Relaxed structures from a DFT study of Ni on Sc's site in Sc2O3 (Ia-3)

They can include metastable forms and reference structures, such as a clean host or a free molecule. Learned potentials proposed many of the starting structures, and made any amorphous part.

A periodic cell (NiO48Sc31, charge -2, net moment 1 μB), relaxed in HSE06:
80
Lattice="0 0 -9.8336 0 9.8336 0 9.8336 0 0" pbc="T T T"
Sc 2.445 2.804 -9.83
Sc 7.384 7.033 -9.807
Sc 4.928 9.828 -9.832
Ni 0.475 0.539 -9.342
O 3.552 1.3 -8.891
O 6.296 3.618 -8.901
O 1.383 6.206 -8.892
O 8.261 8.429 -8.707
O 8.788 1.476 -8.475
O 0.936 3.554 -8.537
O 8.539 5.799 -8.452
O 5.843 6.284 -8.533
O 4.009 8.457 -8.53
O 6.191 0.941 -8.449
O 3.624 3.98 -8.443
O 1.334 8.832 -8.377
Sc 9.794 7.419 -7.758
Sc 4.922 2.453 -7.736
Sc 2.806 0.004 -7.393
Sc 2.091 4.927 -7.383
Sc 7.02 4.902 -7.386
Sc 7.722 9.83 -7.395
Sc 0.005 2.444 -7.022
Sc 4.929 7.386 -7.02
O 1.3 0.941 -6.282
O 8.534 3.978 -6.293
O 3.628 5.855 -6.31
O 6.205 8.898 -6.285
O 3.98 1.392 -6.205
O 5.857 3.527 -6.204
O 0.93 6.301 -6.219
O 8.908 8.452 -6.168
O 1.392 3.627 -5.854
O 6.308 6.206 -5.854
O 3.538 8.535 -5.857
O 8.459 1.303 -5.816
Sc 9.83 0 -4.906
Sc 2.454 2.094 -4.908
Sc 7.385 2.811 -4.903
Sc 4.917 4.918 -4.916
Sc 9.83 4.921 -4.924
Sc 2.448 7.017 -4.935
Sc 7.384 7.737 -4.908
Sc 4.913 9.829 -4.912
O 6.287 1.298 -3.985
O 3.527 3.628 -3.975
O 8.437 6.199 -3.986
O 1.381 8.535 -4.043
O 0.941 1.384 -3.635
O 8.9 3.543 -3.626
O 1.299 5.839 -3.554
O 3.98 6.308 -3.626
O 5.854 8.44 -3.63
O 3.62 0.93 -3.538
O 6.207 3.979 -3.523
O 8.542 8.884 -3.514
Sc 4.901 2.446 -2.814
Sc 0.025 7.38 -2.804
Sc 7.043 0.025 -2.444
Sc 2.812 4.931 -2.448
Sc 7.738 4.924 -2.447
Sc 2.088 9.786 -2.43
Sc 0.001 2.434 -2.11
Sc 4.927 7.386 -2.096
O 8.447 1.116 -1.543
O 1.303 4.003 -1.377
O 6.201 5.85 -1.395
O 1.13 8.254 -1.419
O 3.67 8.907 -1.384
O 5.805 1.383 -1.292
O 3.98 3.539 -1.297
O 8.883 6.318 -1.294
O 1.503 1.324 -1.031
O 8.451 3.665 -0.925
O 3.546 6.207 -0.935
O 6.322 8.541 -0.948
Sc 7.403 2.087 -0.036
Sc -0.001 4.93 -0.005
Sc 4.919 4.914 -0.002
Sc 2.43 7.736 -0.006

A periodic cell (NiO48Sc31, charge +2, net moment 3 μB), relaxed in HSE06 with forces of up to 0.12 eV/Å left:
80
Lattice="0 0 -9.8336 0 9.8336 0 9.8336 0 0" pbc="T T T"
Sc 2.478 2.865 -9.772
Sc 2.442 7.734 -9.822
O 8.603 8.693 -9.141
O 3.49 1.285 -8.938
O 6.321 3.626 -8.896
O 1.403 6.186 -8.883
O 9 1.277 -8.634
O 5.858 6.316 -8.559
O 6.232 0.945 -8.452
O 0.937 3.548 -8.53
O 8.539 5.945 -8.455
O 3.935 8.455 -8.54
O 3.628 3.967 -8.439
O 1.249 8.844 -8.397
Sc 4.939 2.464 -7.727
Sc 0.067 7.304 -7.673
Sc 7.742 0.037 -7.354
Sc 2.124 4.909 -7.35
Sc 7.023 4.932 -7.377
Sc 2.798 0.013 -7.347
Sc 0.037 2.459 -7.036
Sc 4.905 7.377 -7.027
O 1.292 0.94 -6.27
O 8.552 3.979 -6.334
O 3.624 5.862 -6.294
O 8.877 8.454 -6.28
O 6.212 8.901 -6.32
O 3.972 1.388 -6.226
O 5.855 3.535 -6.225
O 0.958 6.301 -6.188
O 8.446 1.298 -5.904
O 1.385 3.615 -5.852
O 6.299 6.213 -5.867
O 3.519 8.546 -5.847
Sc 0 0 -4.918
Sc 4.916 0.001 -4.918
Sc 2.471 2.108 -4.896
Sc 7.352 2.817 -4.947
Sc -0.001 4.918 -4.918
Sc 4.916 4.918 -4.917
Sc 2.479 7.019 -4.889
Sc 7.361 7.726 -4.939
O 6.313 1.289 -3.988
O 3.534 3.622 -3.969
O 8.447 6.22 -3.984
O 1.387 8.537 -3.93
O 0.954 1.381 -3.555
O 8.874 3.534 -3.647
O 3.976 6.3 -3.611
O 5.86 8.447 -3.61
O 8.539 8.896 -3.566
O 3.621 0.933 -3.515
O 6.208 3.973 -3.541
O 1.28 5.857 -3.501
Sc 4.926 2.458 -2.808
Sc 9.794 7.377 -2.801
Sc 2.809 4.902 -2.459
Sc 7.707 4.928 -2.485
Sc 2.09 9.799 -2.481
Sc 7.034 9.821 -2.488
Sc 9.766 2.531 -2.162
Sc 4.893 7.371 -2.11
O 8.582 0.991 -1.438
O 1.293 3.891 -1.38
O 6.203 5.869 -1.396
O 3.6 8.889 -1.384
O 5.897 1.381 -1.296
O 3.974 3.519 -1.276
O 8.895 6.287 -1.306
O 0.833 8.558 -1.202
O 8.428 3.649 -0.953
O 3.511 6.209 -0.939
O 6.341 8.55 -0.896
O 1.228 1.142 -0.694
Sc 7.354 6.969 -0.065
Sc 4.916 0.001 -0.001
Ni 9.832 0 -0.001
Sc 7.391 2.101 -0.012
Sc 4.916 4.918 -0.001
Sc 9.832 4.917 -0.001

A periodic cell (NiO48Sc31, charge +3, net moment 2 μB), relaxed in HSE06:
80
Lattice="0 0 -9.8336 0 9.8336 0 9.8336 0 0" pbc="T T T"
Sc 7.408 2.058 -9.809
Sc 2.43 2.79 -9.776
O 8.582 8.617 -9.042
O 3.542 1.288 -8.897
O 1.395 6.25 -8.914
O 6.331 3.632 -8.825
O 9.032 1.248 -8.614
O 5.873 6.345 -8.58
O 3.91 8.444 -8.557
O 1.22 9.041 -8.584
O 6.24 0.922 -8.458
O 0.921 3.559 -8.527
O 3.615 3.976 -8.454
O 8.556 5.929 -8.468
Sc 4.912 2.432 -7.823
Sc 0.03 7.419 -7.781
Sc 7.103 5.006 -7.46
Sc 2.78 0.035 -7.407
Sc 2.106 4.939 -7.376
Sc 7.759 9.802 -7.393
Sc 4.891 7.378 -7.054
Sc 0.034 2.441 -7.03
O 1.33 0.952 -6.274
O 8.47 3.947 -6.309
O 3.617 5.875 -6.288
O 8.899 8.436 -6.254
O 6.209 8.852 -6.314
O 4.032 1.484 -6.191
O 0.923 6.327 -6.229
O 5.761 3.337 -6.137
O 8.466 1.274 -5.91
O 1.363 3.633 -5.863
O 6.303 6.123 -5.893
O 3.495 8.602 -5.892
Sc 2.389 7.091 -4.982
Sc 7.387 7.687 -4.957
Sc 4.915 0 -4.919
Sc 9.833 0 -4.919
Sc 2.444 2.145 -4.882
Sc 7.443 2.743 -4.856
Sc 4.915 4.917 -4.919
Sc 9.832 4.916 -4.92
O 8.469 6.2 -3.975
O 6.337 1.231 -3.947
O 3.527 3.71 -3.945
O 1.365 8.559 -3.929
O 4.07 6.496 -3.701
O 0.932 1.397 -3.584
O 8.908 3.506 -3.609
O 6.214 3.958 -3.551
O 5.798 8.348 -3.649
O 8.5 8.881 -3.565
O 3.621 0.981 -3.524
O 1.361 5.886 -3.53
Sc 4.94 2.454 -2.785
Sc 9.797 7.392 -2.809
Sc 7.724 4.894 -2.463
Sc 2.072 0.031 -2.446
Sc 2.728 4.827 -2.378
Sc 7.051 9.798 -2.432
Sc 9.8 2.413 -2.057
Sc 4.918 7.401 -2.017
O 1.275 3.904 -1.37
O 6.216 5.857 -1.384
O 3.591 8.911 -1.381
O 8.612 0.791 -1.254
O 5.921 1.389 -1.282
O 3.958 3.488 -1.259
O 8.91 6.273 -1.312
O 0.799 8.585 -1.224
O 3.501 6.201 -1.012
O 8.437 3.584 -0.924
O 6.289 8.544 -0.942
O 1.249 1.216 -0.797
Sc 7.401 7.043 -0.062
Sc 4.915 0 -0.003
Ni 9.832 0 -0.002
Sc -0.001 4.917 -0.002
Sc 4.915 4.916 -0.002
Sc 2.424 7.776 -0.03

A periodic cell (NiO48Sc31, net moment 1 μB), relaxed in HSE06:
80
Lattice="0 0 -9.8336 0 9.8336 0 9.8336 0 0" pbc="T T T"
Sc 2.441 2.796 -9.811
Sc 2.437 7.767 -9.808
O 8.549 8.586 -8.994
O 3.545 1.292 -8.896
O 6.315 3.619 -8.899
O 1.394 6.207 -8.901
O 9.013 1.272 -8.638
O 5.866 6.314 -8.553
O 6.248 0.939 -8.459
O 0.934 3.541 -8.535
O 8.541 5.889 -8.458
O 3.985 8.449 -8.542
O 3.622 3.972 -8.444
O 1.321 8.885 -8.42
Sc 0.035 7.395 -7.756
Sc 4.932 2.46 -7.735
Sc 2.81 0 -7.379
Sc 2.109 4.923 -7.369
Sc 7.028 4.924 -7.39
Sc 7.777 9.809 -7.423
Sc 0.033 2.44 -7.039
Sc 4.917 7.375 -7.024
O 1.301 0.938 -6.283
O 8.552 3.967 -6.328
O 3.625 5.859 -6.301
O 6.22 8.894 -6.327
O 3.984 1.394 -6.205
O 5.864 3.534 -6.217
O 0.946 6.307 -6.205
O 8.899 8.443 -6.234
O 8.452 1.292 -5.913
O 1.387 3.617 -5.861
O 6.305 6.207 -5.863
O 3.526 8.541 -5.851
Sc 4.915 0 -4.919
Sc 9.832 0 -4.919
Sc 2.463 2.1 -4.905
Sc 7.377 2.808 -4.934
Sc 4.916 4.916 -4.919
Sc 9.832 4.917 -4.919
Sc 2.454 7.026 -4.904
Sc 7.368 7.732 -4.934
O 6.305 1.292 -3.988
O 3.526 3.626 -3.976
O 8.444 6.216 -3.977
O 1.379 8.541 -3.925
O 0.932 1.39 -3.604
O 8.885 3.526 -3.633
O 3.968 6.298 -3.623
O 5.847 8.439 -3.634
O 8.53 8.895 -3.556
O 3.611 0.939 -3.511
O 6.206 3.974 -3.537
O 1.279 5.865 -3.511
Sc 4.915 2.458 -2.814
Sc 9.798 7.392 -2.8
Sc 7.021 0 -2.46
Sc 7.722 4.909 -2.47
Sc 2.054 0.023 -2.416
Sc 2.803 4.91 -2.449
Sc 9.796 2.438 -2.082
Sc 4.899 7.372 -2.105
O 8.51 0.948 -1.419
O 1.29 3.944 -1.381
O 6.209 5.861 -1.394
O 3.583 8.894 -1.379
O 5.846 1.384 -1.297
O 3.964 3.518 -1.286
O 8.897 6.292 -1.303
O 0.817 8.561 -1.2
O 8.438 3.626 -0.937
O 3.516 6.214 -0.939
O 6.286 8.54 -0.943
O 1.283 1.247 -0.845
Ni -0.001 0 -0.002
Sc 4.916 0 -0.002
Sc 7.393 2.066 -0.032
Sc -0.001 4.917 -0.003
Sc 4.915 4.916 -0.003
Sc 7.39 7.037 -0.027

A periodic cell (NiO48Sc31, charge +3), relaxed in DD-RSH-CAM with forces of up to 0.21 eV/Å left:
80
Lattice="0 0 -9.8336 0 9.8336 0 9.8336 0 0" pbc="T T T"
Ni 9.645 0.186 -9.814
Sc 2.447 2.822 -9.79
Sc 2.703 7.572 -9.788
O 8.496 8.733 -9.006
O 1.123 8.995 -8.999
O 3.542 1.305 -8.894
O 6.314 3.634 -8.891
O 1.407 6.266 -8.862
O 8.954 1.36 -8.641
O 5.852 6.325 -8.565
O 6.22 0.965 -8.456
O 0.936 3.58 -8.539
O 3.62 3.982 -8.463
O 8.531 5.945 -8.476
O 3.93 8.465 -8.491
Sc 4.937 2.5 -7.728
Sc 9.788 7.321 -7.748
Sc 7.718 0.015 -7.372
Sc 2.122 4.933 -7.362
Sc 7.023 4.933 -7.38
Sc 2.935 0.096 -7.304
Sc 0.042 2.472 -7.04
Sc 4.92 7.355 -7.002
O 1.313 0.854 -6.352
O 8.554 3.961 -6.351
O 3.613 5.875 -6.283
O 8.907 8.456 -6.263
O 6.215 8.893 -6.311
O 3.998 1.392 -6.199
O 5.871 3.546 -6.224
O 0.93 6.318 -6.221
O 8.489 1.292 -5.905
O 1.39 3.582 -5.88
O 6.299 6.215 -5.875
O 3.52 8.561 -5.825
Sc 0.004 4.873 -4.957
Sc 7.362 7.727 -4.962
Sc 0 0.001 -4.909
Sc 2.473 2.114 -4.898
Sc 7.378 2.8 -4.944
Sc 4.921 4.908 -4.926
Sc 2.469 7.021 -4.887
Sc 4.944 9.823 -4.894
O 6.326 1.275 -3.972
O 3.543 3.6 -3.986
O 8.44 6.185 -4.023
O 1.382 8.521 -3.723
O 0.963 1.385 -3.601
O 8.881 3.51 -3.642
O 1.277 5.819 -3.558
O 3.961 6.275 -3.626
O 5.871 8.437 -3.631
O 8.539 8.873 -3.557
O 3.623 0.935 -3.499
O 6.213 3.963 -3.546
Sc 9.729 7.247 -2.932
Sc 4.942 2.462 -2.813
Sc 2.812 4.862 -2.488
Sc 7.709 4.884 -2.486
Sc 7.011 9.783 -2.471
Sc 2.153 0.077 -2.44
Sc 4.929 7.345 -2.152
Sc 9.813 2.484 -2.099
O 1.29 3.938 -1.384
O 6.243 5.869 -1.397
O 3.564 8.839 -1.36
O 8.55 0.842 -1.253
O 5.891 1.373 -1.304
O 3.963 3.491 -1.296
O 8.933 6.331 -1.326
O 8.445 3.617 -0.96
O 3.578 6.152 -0.972
O 6.255 8.535 -0.957
O 1.144 1.252 -0.806
O 0.875 8.595 -0.53
Sc 7.354 7.056 -0.058
Sc 4.927 0.026 -0.011
Sc 7.328 2.126 -0.005
Sc 0.007 4.922 -0.02
Sc 4.952 4.881 -0.02

A periodic cell (NiO48Sc31, charge +3), relaxed in DD-RSH-CAM with forces of up to 0.22 eV/Å left:
80
Lattice="0 0 -9.8336 0 9.8336 0 9.8336 0 0" pbc="T T T"
Ni 9.74 0.324 -9.809
Sc 7.334 2.168 -9.811
Sc 2.46 2.802 -9.832
Sc 2.678 7.586 -9.776
O 3.541 1.291 -8.903
O 6.308 3.642 -8.888
O 8.181 8.652 -8.921
O 1.443 6.202 -8.831
O 1.081 8.88 -8.839
O 8.83 1.434 -8.567
O 0.945 3.541 -8.556
O 5.827 6.285 -8.561
O 3.63 3.964 -8.46
O 8.543 5.953 -8.468
O 3.952 8.465 -8.498
O 6.184 0.969 -8.449
Sc 4.921 2.489 -7.728
Sc 0.039 7.244 -7.677
Sc 2.152 4.887 -7.366
Sc 7.022 4.924 -7.369
Sc 2.907 0.083 -7.336
Sc 7.65 0.101 -7.293
Sc 0.02 2.468 -7.051
Sc 4.912 7.356 -7.007
O 1.302 0.859 -6.371
O 8.555 3.973 -6.338
O 3.62 5.868 -6.281
O 8.89 8.466 -6.329
O 6.194 8.903 -6.284
O 3.986 1.383 -6.215
O 5.87 3.542 -6.224
O 0.95 6.303 -6.197
O 1.391 3.587 -5.886
O 6.298 6.217 -5.878
O 8.485 1.302 -5.847
O 3.504 8.556 -5.836
Sc 7.362 7.722 -4.972
Sc 0.024 0.01 -4.914
Sc 2.476 2.12 -4.928
Sc 7.376 2.81 -4.931
Sc 0.013 4.867 -4.947
Sc 4.924 4.907 -4.925
Sc 2.479 7.026 -4.874
Sc 4.918 9.825 -4.904
O 6.317 1.269 -3.987
O 3.548 3.606 -3.993
O 8.447 6.191 -4.028
O 0.969 1.4 -3.664
O 1.374 8.523 -3.737
O 8.896 3.53 -3.646
O 1.283 5.825 -3.558
O 3.973 6.284 -3.627
O 5.863 8.435 -3.63
O 8.534 8.872 -3.576
O 3.641 0.952 -3.522
O 6.225 3.963 -3.549
Sc 9.732 7.252 -2.924
Sc 4.953 2.466 -2.819
Sc 2.186 0.105 -2.459
Sc 2.825 4.882 -2.491
Sc 7.721 4.878 -2.482
Sc 6.992 9.765 -2.512
Sc 0.061 2.536 -2.141
Sc 4.916 7.342 -2.145
O 1.308 4 -1.387
O 6.214 5.835 -1.41
O 3.585 8.836 -1.369
O 8.566 0.972 -1.345
O 5.92 1.363 -1.314
O 3.973 3.492 -1.309
O 8.914 6.32 -1.33
O 1.349 1.317 -0.986
O 8.467 3.632 -0.961
O 3.573 6.157 -0.969
O 6.306 8.523 -0.951
O 0.872 8.508 -0.409
Sc 7.303 6.952 -0.058
Sc 4.935 0.02 -0.008
Sc 0.03 4.92 -0.018
Sc 4.922 4.863 -0.019

A periodic cell (NiO48Sc31, charge +2, net moment 3 μB), relaxed in DD-RSH-CAM with forces of up to 0.15 eV/Å left:
80
Lattice="0 0 -9.8336 0 9.8336 0 9.8336 0 0" pbc="T T T"
Sc 7.404 2.09 -9.825
Sc 2.52 2.896 -9.782
O 8.252 8.647 -9.045
O 3.509 1.299 -8.918
O 6.328 3.626 -8.891
O 1.399 6.21 -8.873
O 8.96 1.296 -8.574
O 5.844 6.295 -8.551
O 0.948 3.56 -8.532
O 8.546 5.965 -8.453
O 3.91 8.468 -8.541
O 1.153 8.922 -8.512
O 6.219 0.957 -8.445
O 3.643 3.986 -8.43
Sc 4.936 2.469 -7.722
Sc 0.079 7.297 -7.655
Sc 2.786 0.027 -7.369
Sc 2.131 4.908 -7.35
Sc 7.022 4.93 -7.37
Sc 7.691 0.061 -7.309
Sc 0.035 2.463 -7.029
Sc 4.89 7.38 -7.031
O 1.294 0.942 -6.262
O 8.551 3.984 -6.323
O 3.62 5.864 -6.287
O 8.875 8.465 -6.3
O 6.199 8.899 -6.296
O 3.966 1.384 -6.229
O 5.86 3.54 -6.221
O 0.96 6.296 -6.193
O 8.457 1.312 -5.872
O 6.287 6.22 -5.872
O 3.512 8.547 -5.861
O 1.386 3.617 -5.85
Sc 0 0 -4.918
Sc 4.916 0.001 -4.918
Sc 2.479 2.111 -4.901
Sc 7.35 2.818 -4.942
Sc 0 4.917 -4.918
Sc 4.916 4.918 -4.917
Sc 2.481 7.017 -4.895
Sc 7.352 7.723 -4.934
O 6.32 1.289 -3.974
O 3.545 3.615 -3.965
O 8.447 6.216 -3.986
O 1.376 8.522 -3.96
O 8.871 3.539 -3.642
O 3.97 6.296 -3.614
O 5.865 8.453 -3.608
O 8.538 8.893 -3.574
O 3.634 0.936 -3.539
O 0.956 1.37 -3.535
O 6.212 3.97 -3.548
O 1.281 5.852 -3.511
Sc 4.94 2.455 -2.804
Sc 9.794 7.372 -2.809
Sc 2.81 4.904 -2.466
Sc 7.699 4.928 -2.484
Sc 2.141 9.777 -2.526
Sc 7.046 9.808 -2.464
Sc 9.754 2.538 -2.18
Sc 4.897 7.367 -2.115
O 1.286 3.871 -1.381
O 6.187 5.849 -1.405
O 3.612 8.877 -1.391
O 8.678 0.914 -1.325
O 5.922 1.368 -1.295
O 3.988 3.541 -1.284
O 8.886 6.275 -1.304
O 0.871 8.54 -1.26
O 8.433 3.625 -0.963
O 3.503 6.21 -0.944
O 6.323 8.536 -0.916
O 1.579 1.188 -0.789
Sc 7.313 6.937 -0.055
Sc 4.916 0.002 -0.002
Ni 9.832 0.001 -0.001
Sc 4.916 4.917 -0.001
Sc 9.832 4.917 0
Sc 2.43 7.745 -0.008

A periodic cell (NiO48Sc31, charge +2, net moment 5 μB), relaxed in DD-RSH-CAM with forces of up to 0.14 eV/Å left:
80
Lattice="0 0 -9.8336 0 9.8336 0 9.8336 0 0" pbc="T T T"
Sc 7.401 2.097 -9.824
Sc 2.512 2.896 -9.776
O 8.356 8.669 -9.109
O 3.503 1.298 -8.93
O 6.325 3.625 -8.89
O 1.401 6.208 -8.873
O 8.956 1.301 -8.566
O 5.845 6.301 -8.553
O 0.947 3.561 -8.53
O 8.545 5.967 -8.455
O 3.906 8.467 -8.541
O 1.148 8.915 -8.503
O 6.221 0.951 -8.446
O 3.642 3.979 -8.433
Sc 4.939 2.467 -7.718
Sc 0.081 7.299 -7.654
Sc 2.782 0.022 -7.37
Sc 7.021 4.933 -7.371
Sc 7.706 0.063 -7.312
Sc 2.131 4.906 -7.349
Sc 0.025 2.459 -7.031
Sc 4.891 7.383 -7.031
O 1.292 0.942 -6.263
O 8.547 3.985 -6.325
O 3.62 5.865 -6.286
O 8.876 8.466 -6.299
O 6.201 8.9 -6.3
O 3.965 1.382 -6.232
O 5.86 3.541 -6.22
O 0.963 6.296 -6.192
O 8.453 1.309 -5.869
O 6.286 6.22 -5.872
O 3.513 8.546 -5.863
O 1.385 3.619 -5.849
Sc 4.916 0.001 -4.917
Sc 9.831 0.002 -4.917
Sc 2.478 2.112 -4.903
Sc 7.349 2.817 -4.941
Sc 4.915 4.917 -4.919
Sc 9.832 4.918 -4.918
Sc 2.483 7.018 -4.892
Sc 7.355 7.726 -4.934
O 6.318 1.289 -3.974
O 3.545 3.616 -3.962
O 8.446 6.217 -3.985
O 1.378 8.527 -3.967
O 8.87 3.539 -3.644
O 3.973 6.293 -3.615
O 5.868 8.453 -3.603
O 8.54 8.891 -3.571
O 3.63 0.935 -3.535
O 0.958 1.369 -3.537
O 6.212 3.973 -3.55
O 1.284 5.849 -3.511
Sc 4.942 2.453 -2.805
Sc 9.809 7.375 -2.802
Sc 2.809 4.905 -2.463
Sc 7.702 4.927 -2.486
Sc 2.126 9.771 -2.523
Sc 7.051 9.816 -2.466
Sc 9.749 2.535 -2.183
Sc 4.891 7.368 -2.117
O 1.286 3.866 -1.382
O 6.191 5.857 -1.404
O 3.611 8.885 -1.388
O 8.686 0.918 -1.332
O 5.923 1.368 -1.294
O 3.986 3.534 -1.283
O 8.883 6.275 -1.306
O 0.874 8.536 -1.268
O 8.433 3.627 -0.96
O 3.508 6.209 -0.944
O 6.329 8.538 -0.908
O 1.476 1.166 -0.727
Sc 7.318 6.941 -0.059
Ni -0.001 0.001 0
Sc 4.917 0 0
Sc 0.001 4.919 -0.002
Sc 4.917 4.917 -0.002
Sc 2.431 7.736 -0.014

A periodic cell (NiO48Sc31, charge -1, net moment 2 μB), relaxed in DD-RSH-CAM with forces of up to 0.10 eV/Å left:
80
Lattice="0 0 -9.8336 0 9.8336 0 9.8336 0 0" pbc="T T T"
Sc 7.409 2.079 -9.832
Sc 7.391 7.036 -9.83
O 3.539 1.297 -8.891
O 6.298 3.619 -8.894
O 1.38 6.208 -8.899
O 8.427 8.522 -8.875
O 6.206 0.936 -8.456
O 8.874 1.402 -8.525
O 0.944 3.539 -8.54
O 3.623 3.974 -8.451
O 8.537 5.848 -8.456
O 5.858 6.298 -8.54
O 3.984 8.455 -8.54
O 1.311 8.873 -8.432
Sc 0.001 7.409 -7.758
Sc 4.92 2.455 -7.732
Sc 2.1 4.919 -7.38
Sc 7.024 4.913 -7.385
Sc 2.794 9.827 -7.393
Sc 7.752 9.831 -7.412
Sc 9.824 2.444 -7.041
Sc 4.917 7.38 -7.027
O 1.294 0.946 -6.297
O 8.536 3.975 -6.299
O 3.622 5.859 -6.302
O 6.212 8.89 -6.303
O 3.973 1.386 -6.211
O 5.858 3.535 -6.212
O 0.942 6.3 -6.216
O 8.895 8.453 -6.211
O 8.456 1.294 -5.851
O 1.385 3.624 -5.86
O 6.299 6.21 -5.862
O 3.535 8.538 -5.862
Sc 0 -0.001 -4.918
Sc 4.917 0.001 -4.92
Sc 2.454 2.102 -4.915
Sc 7.38 2.806 -4.919
Sc -0.001 4.916 -4.919
Sc 4.916 4.917 -4.92
Sc 2.451 7.026 -4.922
Sc 7.376 7.732 -4.922
O 6.298 1.295 -3.976
O 3.534 3.624 -3.976
O 8.446 6.209 -3.979
O 1.378 8.537 -3.987
O 0.935 1.381 -3.628
O 8.888 3.532 -3.623
O 3.973 6.298 -3.625
O 5.856 8.448 -3.627
O 3.62 0.943 -3.536
O 6.21 3.974 -3.536
O 1.295 5.859 -3.538
O 8.536 8.888 -3.542
Sc 4.914 2.451 -2.811
Sc 0.005 7.39 -2.799
Sc 2.805 4.918 -2.454
Sc 7.733 4.915 -2.458
Sc 2.078 0.004 -2.428
Sc 7.037 0.005 -2.445
Sc 9.829 2.425 -2.081
Sc 4.913 7.378 -2.104
O 8.52 0.961 -1.406
O 1.293 3.985 -1.38
O 6.207 5.857 -1.389
O 3.623 8.896 -1.384
O 5.847 1.378 -1.297
O 3.974 3.535 -1.298
O 8.888 6.294 -1.299
O 0.959 8.43 -1.314
O 1.402 1.311 -0.963
O 8.451 3.625 -0.94
O 3.533 6.213 -0.946
O 6.293 8.536 -0.947
Ni 9.832 -0.001 -0.002
Sc 2.44 2.796 -0.01
Sc 4.916 4.917 -0.002
Sc 9.831 4.916 -0.002
Sc 2.423 7.754 -0.006
Sc 4.915 9.832 -0.003

A periodic cell (NiO48Sc31, charge -2, net moment 1 μB), relaxed in DD-RSH-CAM with forces of up to 0.10 eV/Å left:
80
Lattice="0 0 -9.8336 0 9.8336 0 9.8336 0 0" pbc="T T T"
Sc 2.427 2.791 -9.804
Sc 7.38 7.036 -9.804
Sc 4.933 9.827 -9.833
Ni 0.473 0.525 -9.351
O 3.589 1.305 -8.901
O 6.291 3.618 -8.899
O 1.377 6.215 -8.891
O 8.27 8.432 -8.701
O 6.2 0.942 -8.455
O 8.781 1.458 -8.48
O 0.925 3.595 -8.529
O 8.534 5.808 -8.46
O 5.841 6.281 -8.531
O 4.003 8.465 -8.531
O 3.615 3.973 -8.442
O 1.329 8.822 -8.393
Sc 4.931 2.453 -7.737
Sc 9.792 7.413 -7.75
Sc 2.792 0.027 -7.408
Sc 2.09 4.936 -7.383
Sc 7.023 4.903 -7.386
Sc 7.712 9.828 -7.388
Sc 0.03 2.428 -7.038
Sc 4.921 7.39 -7.022
O 8.536 3.975 -6.294
O 3.625 5.861 -6.301
O 6.205 8.894 -6.278
O 1.306 0.93 -6.245
O 3.973 1.393 -6.214
O 5.862 3.535 -6.207
O 0.932 6.296 -6.218
O 8.902 8.457 -6.166
O 1.394 3.619 -5.861
O 6.301 6.211 -5.857
O 3.537 8.538 -5.861
O 8.466 1.302 -5.822
Sc 9.828 0 -4.9
Sc 2.455 2.093 -4.9
Sc 7.39 2.809 -4.911
Sc 4.917 4.918 -4.915
Sc 9.832 4.915 -4.928
Sc 2.448 7.021 -4.933
Sc 7.382 7.734 -4.906
Sc 4.909 9.831 -4.918
O 6.283 1.3 -3.986
O 3.536 3.624 -3.97
O 8.446 6.201 -3.985
O 1.373 8.531 -4.035
O 0.942 1.378 -3.627
O 8.896 3.55 -3.626
O 1.302 5.838 -3.557
O 3.977 6.301 -3.621
O 5.854 8.448 -3.627
O 3.621 0.932 -3.543
O 6.212 3.977 -3.531
O 8.539 8.879 -3.514
Sc 4.904 2.447 -2.81
Sc 0.028 7.377 -2.8
Sc 7.045 0.027 -2.447
Sc 2.81 4.922 -2.443
Sc 7.736 4.927 -2.449
Sc 2.097 9.786 -2.436
Sc -0.001 2.441 -2.119
Sc 4.929 7.383 -2.099
O 8.448 1.121 -1.535
O 1.301 3.998 -1.37
O 6.203 5.851 -1.386
O 1.136 8.265 -1.417
O 3.672 8.902 -1.379
O 5.814 1.376 -1.297
O 3.976 3.538 -1.295
O 8.877 6.319 -1.297
O 1.487 1.321 -1.043
O 6.321 8.539 -0.954
O 8.455 3.667 -0.93
O 3.552 6.206 -0.939
Sc 7.399 2.093 -0.038
Sc 4.913 4.909 -0.001
Sc 9.832 4.936 -0.006
Sc 2.437 7.726 -0.008
